Simulation summary

## gamma-CuTi (space group P4/nmm, #129)
r²SCAN results
cell volume per atom: 14.1 A^3/atom
experiment: volume = 14.22 Å³/atom (diffraction)

## B1 FK
LDA results
cell volume per atom: 17.3 A^3/atom
experiment: volume = 19.11 Å³/atom (diffraction)

## ordered HgTe0.75S0.25 (space group P-43m, #215)
LDA results
cell volume per atom: 31.5 A^3/atom

## In4P3Sb (space group P-43m)
PET-OMAD-S (machine-learned potential) results
cell volume per atom: 27.5 A^3/atom

## zinc-blende BP (space group F-43m), -2.4% biaxial strain in the (001) plane
PBEsol results
cell volume per atom: 11.1 A^3/atom
experiment: unstrained BP (F-43m): volume = 11.68 Å³/atom (diffraction)

## OZn, -0.8% biaxial strain parallel to (0001)
PBEsol results
cell volume per atom: 11.8 A^3/atom
experiment: unstrained OZn (P63mc): volume = 11.90 Å³/atom (293 K, diffraction)

## ordered Si0.5Ge0.5 (space group P-6m2, #187), -1.2% biaxial strain parallel to (10-10)
PBEsol results
cell volume per atom: 20.8 A^3/atom

## fcc Ca (space group Fm-3m)
LDA results
cell volume per atom: 37.7 A^3/atom
experiment: volume = 43.34 Å³/atom (diffraction)

## OsO2 (space group P42/mnm)
LDA results
cell volume per atom: 10.1 A^3/atom
experiment: volume = 10.75 Å³/atom (diffraction)

## Cl2IRb (space group R-3m, #166)
r²SCAN results
cell volume per atom: 33.6 A^3/atom

## β-CSi, pressure: 3 GPa
Tersoff (force field) results
cell volume per atom: 10.2 A^3/atom
experiment: CSi (F-43m) at ambient pressure: volume = 10.35 Å³/atom (diffraction)

## V (space group Im-3m, #229)
SCAN results
cell volume per atom: 13.1 A^3/atom
experiment: volume = 13.94 Å³/atom (diffraction)

## C2GeZr (space group R3m, #160)
r²SCAN results
cell volume per atom: 14.3 A^3/atom

## ILi (space group P63/mmc, #194)
PET-OMAD-S (machine-learned potential) results
cell volume per atom: 25.5 A^3/atom
experiment: ILi (Fm-3m): volume = 27.00 Å³/atom (diffraction)

## PbSnTe2 (space group P4/mmm, #123)
PBEsol results
cell volume per atom: 32.2 A^3/atom

## β-brass (CuZn)
PET-OMAD-S (machine-learned potential) results
cell volume per atom: 12.3 A^3/atom
experiment: volume = 12.77 Å³/atom (diffraction)

## O2Ru (space group P42/mnm, #136)
SevenNet-l3i5 (machine-learned potential) results
cell volume per atom: 10.8 A^3/atom
experiment: volume = 10.45 Å³/atom (diffraction)

## CHfMoP (space group P3m1, #156)
PW91 results
cell volume per atom: 13.9 A^3/atom

## AlB2-type YB2 (space group P6/mmm)
PBE results
cell volume per atom: 12.1 A^3/atom
experiment: volume = 11.98 Å³/atom (diffraction)

## B2NP (space group P-4m2, #115)
PBEsol results
cell volume per atom: 8.6 A^3/atom

## Mg3ZnS4 (space group P-43m)
PBEsol results
cell volume per atom: 21.7 A^3/atom

## GaP
MACE-MPA-0 (machine-learned potential) results
cell volume per atom: 20.9 A^3/atom
experiment: volume = 20.24 Å³/atom (diffraction)

## SeZn, pressure: 0.5 GPa
PBEsol+SOC results
cell volume per atom: 22.3 A^3/atom
experiment: SeZn (F-43m) at ambient pressure: volume = 22.76 Å³/atom (diffraction)

## CaF2-type CoSi2, pressure: 15 GPa
PBE results
cell volume per atom: 11.9 A^3/atom
experiment: CoSi2 (Fm-3m) at ambient pressure: volume = 12.87 Å³/atom (diffraction)

## cubic AsB, pressure: 3 GPa
r²SCAN results
cell volume per atom: 13.4 A^3/atom
experiment: AsB (F-43m) at ambient pressure: volume = 13.63 Å³/atom (diffraction)

## AlSb, +1.5% biaxial strain parallel to (001)
PBEsol results
cell volume per atom: 29.6 A^3/atom
experiment: unstrained AlSb (F-43m): volume = 28.86 Å³/atom (diffraction)

## half-Heusler GePtTi (space group F-43m, #216)
PBEsol results
cell volume per atom: 17.3 A^3/atom

## ScAuGe (space group F-43m)
r²SCAN results
cell volume per atom: 20.2 A^3/atom
experiment: ScAuGe (P63mc): volume = 18.34 Å³/atom (diffraction)

## ordered Ta0.5Nb0.5N (space group P-3m1, #164)
PBEsol results
cell volume per atom: 10.4 A^3/atom

## TiMoN2 (space group P-6m2)
PBEsol results
cell volume per atom: 9.6 A^3/atom

## AgMgSb (space group F-43m, #216)
r²SCAN results
cell volume per atom: 23.0 A^3/atom
experiment: AgMgSb (I-4c2): volume = 22.27 Å³/atom (diffraction)

## hexagonal SZn
PET-OMat-S (machine-learned potential) results
cell volume per atom: 20.2 A^3/atom
experiment: volume = 19.81 Å³/atom (diffraction)